inverse perovskite Pr₃InN by DFT (PBE) -> atomic volume 26.4 Å³ per atom; vs measured: volume 25.14 Å³/atom (diffraction)